Computed values

We ran HISS on the Ba-Sc-Au-Ga compound BaScAu2Ga2 in P-3m1, trigonal and found that its volume per atom is 23 Å3/atom.

As measured, NbRh (P4/mmm) at ambient pressure has a volume of 15.38 Å³/atom (diffraction). We ran HSE06 on the Nb-Rh compound NbRh in P2/m, monoclinic (at 3 GPa) and found that its volume per atom is 15 Å3/atom.

We ran r²SCAN on the Mg-Nb-Pd-Au compound Mg4Nb2PdAu5 in I4/mmm, tetragonal and found that its volume per atom is 17 Å3/atom.

As measured, CaBr2 (Pnnm) has a volume of 32.74 Å³/atom (diffraction). We ran PBEsol on CaBr2 (calcium bromide) in Fm-3m, cubic and found that its volume per atom is 29 Å3/atom.

We ran r²SCAN on CdPbAsSb in Cc, monoclinic and found that its volume per atom is 33 Å3/atom.

We ran SevenNet-0 (machine-learned potential) on Cr2AlB (chromium aluminum boride) in P6_3/mmc, hexagonal (remark: doubtful: it relaxed to a cell whose proportions differ from the given one's by over 8%) and found that its volume per atom is 11 Å3/atom.

As measured, unstrained LaInO3 (Pnma) has a volume of 13.97 Å³/atom (295 K, diffraction). We ran HSE06 on orthorhombic LaInO3 in Pnma (-0.75% uniaxial strain along [100]) and found that its volume per atom is 14 Å3/atom.

When the Sc-Pd-Co-Ga compound ScPdCoGa in F-43m, cubic is calculated with HSE06 (remark: not the ground state), the volume per atom is 15 Å3/atom.

We ran PBEsol on ZrTiNb2N4 (zirconium titanium niobium nitride) in Pmmm, orthorhombic and found that its volume per atom is 11 Å3/atom.

We ran PET-OMAD-S (machine-learned potential) on La2PtZn in Amm2 (remark: doubtful: it relaxed to a cell whose proportions differ from the given one's by over 8%) and found that its volume per atom is 25 Å3/atom.

When HgMg3Te4 in Amm2 is calculated with LDA, the volume per atom is 33 Å3/atom.

In the lab, TiRu (Pm-3m) shows a volume of 14.42 Å³/atom (diffraction). When CsCl-type TiRu is calculated with LDA, the volume per atom is 14 Å3/atom.

When ordered MgS0.8Te0.2 in I-4m2, tetragonal (+2.25% biaxial strain in the (001) plane) is calculated with SevenNet-0 (machine-learned potential), the volume per atom is 25 Å3/atom.

When HfZr2Se6 (hafnium zirconium selenide) in P-31m, trigonal is calculated with HSE06+D3, the volume per atom is 26 Å3/atom.

As measured, SrGe (Cmcm) has a volume of 28.46 Å³/atom (diffraction). When SrGe (strontium germanide) in P2_1/m, monoclinic is calculated with r²SCAN, the volume per atom is 29 Å3/atom.

When Cs3FCl2 in P-3m1 is calculated with SevenNet-0 (machine-learned potential), the volume per atom is 38 Å3/atom.

When Cu2InAlO4 (copper indium aluminum oxide) in C2/m, monoclinic is calculated with r²SCAN, the volume per atom is 12 Å3/atom.

When Hf2SnTe3H6 in Cm, monoclinic is calculated with PBEsol, the volume per atom is 14 Å3/atom.

In experiments on Rb2PdF6 (Fm-3m) at ambient pressure, the volume is 17.48 Å³/atom (diffraction). When Rb2PdF6 (rubidium palladium fluoride) in P-3m1, trigonal (at 5 GPa) is calculated with r²SCAN, the volume per atom is 14 Å3/atom.

When MgHg2ZnTe4 (magnesium mercury zinc telluride) in Pmm2, orthorhombic is calculated with r²SCAN+D3(BJ), the volume per atom is 33 Å3/atom.

We ran PBEsol on the W-Au compound WAu5 in Cmmm, orthorhombic and found that its volume per atom is 17 Å3/atom.

When BaCu2Al in P63/mmc is calculated with WC, the volume per atom is 22 Å3/atom.

In the lab, BaMoO4 (I41/a) shows a volume of 16.67 Å³/atom (298 K, diffraction). We ran r²SCAN on BaMoO4 (barium molybdenum oxide) in P2_1/m, monoclinic and found that its volume per atom is 17 Å3/atom.

When InGa4N4Sb in R3m is calculated with LDA, the volume per atom is 14 Å3/atom.

We ran PET-OMAD-S (machine-learned potential) on Hf2Ti2AsSb in I4mm and found that its volume per atom is 18 Å3/atom.

We ran WC on ordered In0.5Al0.5S in P-1, triclinic and found that its volume per atom is 23 Å3/atom.

We ran PET-OMat-S (machine-learned potential) on Ga2N (gallium nitride) in I4_1/amd, tetragonal and found that its volume per atom is 13 Å3/atom.

When In3AlAs3Sb in Pmm2, orthorhombic is calculated with HSE06, the volume per atom is 28 Å3/atom.

In the lab, unstrained InTaO4 (P2/c) shows a volume of 11.98 Å³/atom (diffraction). When wolframite InTaO4 in P2/c (-0.5% uniaxial strain along [010]) is calculated with r²SCAN, the volume per atom is 12 Å3/atom.

When ordered Mg0.75Zn0.25O in C2/m, monoclinic (-1.6% biaxial strain in the (010) plane) is calculated with rigid-ion Morse (force field), the volume per atom is 9 Å3/atom.

When Hf3Si2 (hafnium silicide) in P4/mbm, tetragonal (+1% biaxial strain in the (001) plane) is calculated with PET-OMat-S (machine-learned potential), the volume per atom is 18 Å3/atom.

We ran r²SCAN0 on AgAuCaGeTe4 in I-4, tetragonal and found that its volume per atom is 34 Å3/atom.